CaPdAu4 [F-43m] by HISS -> volume 19.5 Å3/atom
Ni<sub>3</sub>Cu [No. 123] by mBEEF -> volume 10.6 Å3/atom
AgBi<sub>3</sub>O<sub>6</sub> [No. 10] by MACE-MPA-0 (machine-learned potential) -> volume 16.0 Å3/atom
YIn3O6 [R3] by HSEsol -> volume 12.8 Å3/atom
InGaN<sub>2</sub> [No. 160], at 8 GPa by GGA-PBEsol -> volume 12.8 Å3/atom
ZrTiGe<sub>2</sub>O<sub>8</sub> [No. 71] by r²SCAN -> volume 10.5 Å3/atom
VMo<sub>2</sub>S<sub>5</sub>Se [No. 156] by HSE06+D3(BJ) -> volume 16.8 Å3/atom
BaRaCaTeO<sub>6</sub> [No. 216] by r²SCAN -> volume 15.2 Å3/atom
V<sub>4</sub>Mo [No. 166], at 8 GPa by PET-OMAD-S (machine-learned potential) -> volume 12.8 Å3/atom
TiNb<sub>2</sub>Al<sub>9</sub> [No. 69], at 2.5 GPa by GGA-PBEsol -> volume 15.3 Å3/atom
LaSc<sub>4</sub> [No. 139] by SevenNet-l3i5 (machine-learned potential) -> volume 26.5 Å3/atom
ScInS<sub>3</sub> [No. 11] by r²SCAN+rVV10 -> volume 24.5 Å3/atom
Li2BaCaP2 [P-3m1] by MS1 -> volume 22.1 Å3/atom
Au<sub>2</sub>Al [No. 225] by optB88-vdW -> volume 18.9 Å3/atom
PbO2 [Pnnm] by GGA-PBEsol -> volume 14.2 Å3/atom; vs experimental value: PbO2 (P42/mnm): volume = 13.88 Å³/atom (diffraction)
Sc3TlIn2Te6 [C2/m] by HSE -> volume 31.3 Å3/atom
CsK2Ag3C6 [C2/m] by GGA-PBEsol (remark: doubtful: it relaxed to a cell whose proportions differ from the given one's by over 8%) -> volume 25.8 Å3/atom
SrAg<sub>2</sub>SiS<sub>4</sub> [No. 23] by PET-MAD-S 1.6+D3(BJ) (machine-learned potential) -> volume 21.4 Å3/atom
1T-zirconium ditelluride by r²SCAN+D3(BJ) -> volume 30.8 Å3/atom
Ga4PAs2Sb [P-4m2] by r²SCAN -> volume 23.5 Å3/atom
KCuC2 [P4/mmm] by HSE -> volume 23.2 Å3/atom; vs experimental value: KCuC2 (P42/mmc): volume = 22.92 Å³/atom (diffraction)
Al<sub>4</sub>P<sub>2</sub>AsSb [No. 38], +1.5% biaxial strain in the (001) plane by PET-OMAD-S (machine-learned potential) -> volume 23.3 Å3/atom
In<sub>3</sub>AlAs<sub>2</sub>Sb<sub>2</sub> [No. 156], -1% uniaxial strain along [0001] by HSEsol -> volume 29.1 Å3/atom
β-Sn [I41/amd], -2% biaxial strain in the (110) plane by HSE -> volume 26.7 Å3/atom; vs experimental value: unstrained Sn (I41/amd): volume = 27.05 Å³/atom (diffraction)
Ru<sub>2</sub>AlGa [No. 123] by PET-OMAD-S (machine-learned potential) -> volume 13.2 Å3/atom
Sr<sub>4</sub>YSc<sub>7</sub>O<sub>16</sub> [No. 6], at 4 GPa by r²SCAN -> volume 12.4 Å3/atom
CaCdGe [No. 129] by r²SCAN -> volume 23.7 Å3/atom
Mg<sub>3</sub>HfTi<sub>2</sub>N<sub>6</sub> [No. 12] by mBEEF -> volume 10.1 Å3/atom
A15 V3Ge [Pm-3n] by PET-OMAD-S (machine-learned potential) -> volume 13.0 Å3/atom; vs experimental value: volume = 13.69 Å³/atom (diffraction)
KF [Fm-3m], -0.8% biaxial strain in the (111) plane by HSE -> volume 19.3 Å3/atom; vs experimental value: unstrained KF (Fm-3m): volume = 19.11 Å³/atom (diffraction)
Ge<sub>2</sub>Si [No. 156], -1.5% biaxial strain in the (0001) plane by LDA -> volume 20.9 Å3/atom
K<sub>2</sub>BaCdBiSb [No. 24] by optB88-vdW -> volume 41.2 Å3/atom